DFT results

Q: What does MS2 give for a sheet of SnS<sub>2</sub>?
A: The valence band maximum below the vacuum level is 7.04 eV.

Q: What does DFT-PBE give for ordered TiMo<sub>0.5</sub>W<sub>0.5</sub>SeS (P3m1, #156) ((2+2) SL)?
A: The theoretical VBM–CBM gap is 0.00 eV.

Task: estimate the DFT-PBE result for EuCd<sub>2</sub>As<sub>2</sub> (P-3m1).
Answer: lattice parameter along the a axis 4.508 angstrom, cell length c 7.253 angstrom, mass per unit volume 6.850 g/cc, mean distance to the closest neighbouring atom 2.829 angstrom and mean separation ⟨d⟩ between arsenic and its 7 closest neighbors 2.932 angstrom
Measurements on it find a = 4.44, c = 7.33 Å (trigonal CaAl2Si2-type, single crystal, 300 K, single-crystal x-ray diffraction).

Q: What does DFT-PBE give for a sheet of TaS<sub>2</sub> (2L, parallel, top-layer S over bottom-layer Ta)?
A: The WF is 5.93 eV.